| crystal | space group | system | theory | remark | result | measured |
|---|---|---|---|---|---|---|
| GaScN2 | R3m | on the lattice of GaAlN2 | CHGNet 0.3.0 (machine-learned potential) | without LO-TO splitting | highest phonon wavenumber at q = 0 (without LO–TO splitting) 708 cm^-1 | - |
| rock-salt BP | - | - | PBE+D3 | - | heat of formation 0.58 eV/atom | BP (F-43m): formation enthalpy -115 kJ/mol (give or take 0.024, from β-rhombohedral boron and white phosphorus, at 298 K, by fluorine combustion calorimetry) |
| AlB2-type YB2 | - | at 12 gigapascals | DFT-PBEsol | without LO-TO splitting | highest phonon wavenumber at q = 0 (without LO–TO splitting) 697 cm^-1 | - |
| tetragonal PbTiO3 | P4mm | +2.4% biaxial strain in the (001) plane, other dimensions held | GW (G0W0 from PBE) | - | computed lowest direct bandgap 3.958 eV | - |
| K2HBr | P4/mmm | - | DFT-PBEsol | doubtful: the cell and its end members may not have kept one structure | alloy formation enthalpy from the Fm-3m parent compounds KBr and KH 64.72 meV atom⁻¹ | - |
| CaMg2Sb2 | P-3m1 | -1.5% isotropic strain within the (0001) plane | PET-OMat-S (machine-learned potential) | - | κ_l,avg (300 K) 4.627 W/m·K; lattice thermal conductivity perpendicular to the c axis at 300 K 4.584 W/m·K; lattice thermal conductivity parallel to c (300 K) 4.711 W/m·K; isotopically pure lattice thermal conductivity κ_pure at 300 K, averaged over x, y and z 4.674 W/m·K | unstrained CaMg2Sb2 (P-3m1): thermal conductivity 4.55 W/(m K) (polycrystal, 295 K, laser flash) |
| ScInN2 | P4/nmm | - | LAK | doubtful: it includes the strain energy of another functional's geometry | heat of formation -1.00 eV/atom | - |
| TiMo | Pm-3m | - | AM05 | - | mean density of states in a window of roughly ±0.2 eV centred on E_F 1.676 states/eV per atom; average band velocity magnitude at E_F 4.302 10⁵ m/s | - |
| Hf2Au | I4/mmm | - | DFT-PBE | - | mean density of states in a window of roughly ±0.2 eV centred on E_F 0.363 states/eV per atom; average band velocity magnitude at E_F 4.852 10⁵ m/s | - |
| NiRuCu2 | I4/mmm | - | DFT-PBEsol | without LO-TO splitting | highest phonon wavenumber at q = 0 (without LO–TO splitting) 273 cm^-1 | - |
| Li2AgAl | F-43m | - | DFT-PBEsol | - | ρ 4.115 g/cm^3; average nearest-neighbor distance ⟨d_NN⟩ 2.691 angstrom; a-axis length 6.215 angstrom; mean bond length between the Al site and its 8 nearest neighbours 2.691 angstrom | a = 6.35 Å (diffraction) |
| fluorite-type PtAl2 | Fm-3m | at 4.5 gigapascals | EAM (force field) | without LO-TO splitting | highest phonon wavenumber at q = 0 (without LO–TO splitting) 265 cm^-1 | - |
| zinc-blende SnGe | - | +3% isotropic strain within the (001) plane | GFN1-xTB (tight binding) | - | V/N 28.8 Å³/atom | - |
| antifluorite Mg2Ge | - | - | DFT-PBE | - | V/N 22.0 Å³/atom | - |
| CsLaS2 | R-3m | - | DFT-PBEsol | - | V/N 31.5 Å³/atom | - |
| Ti2NbCN2 | I4mm | - | PET-OMAD-S (machine-learned potential) | without LO-TO splitting | highest phonon wavenumber at q = 0 (without LO–TO splitting) 692 cm^-1 | - |
| B1 CaS | - | - | GW (G0W0 from LDA) | - | computed band gap 4.12 eV | band gap 4.4 eV |
| MgZn2O3 | I-4m2 | +4.5% uniaxial strain along [001] | DFT-PBEsol | - | average lateral strain -1.852 % | - |
| NbRu2Al | P4/mmm | - | DFT-PBEsol | - | θ_D from the mean sound velocity 495.3 K | - |
| BeZnS2 | P3m1 | - | PET-OMAD-S (machine-learned potential) | - | G_H 45.72 GPa; Young's modulus E in the Hill approximation 116.2 GPa; elastic constant C11 143.7 GPa; elastic constant C12 57.72 GPa; elastic constant C13 42.93 GPa; elastic constant C33 188.4 GPa | - |
| ZrSiS | P4/nmm | - | DFT-PBEsol | - | a-axis length 3.519 angstrom; unit-cell edge length c 8.038 angstrom; ρ 5.052 g/cm^3; average nearest-neighbor distance ⟨d_NN⟩ 2.588 angstrom | a = 3.546, c = 8.055 Å (tetragonal layered), density 4.91 g/cm³ (tetragonal, directly measured density) |
| CoCuAl2 | Fm-3m | - | DFT-PBEsol | - | lowest zone-centre optic mode frequency (negative when imaginary) 158.7 cm^-1; electron-phonon coupling strength λ 0.341; mean free path of electrons at 300 K 10.65 nm | - |
| TiSi2C3 | P3m1 | - | DFT-PBEsol | doubtful | average ε_∞ 11.50; directionally averaged long-wavelength refractive index 3.390 | - |
| La2O2Se | P-3m1 | - | DFT-PBEsol | - | computed band gap 2.34 eV | - |